First-principles data

Experiment gives AlN (F-43m) a smallest direct gap of 5.93 eV (film, spectroscopic ellipsometry). Calculations on AlN (Fm-3m) with PBE0@PBE yield a calculated smallest direct gap of 7.431 eV.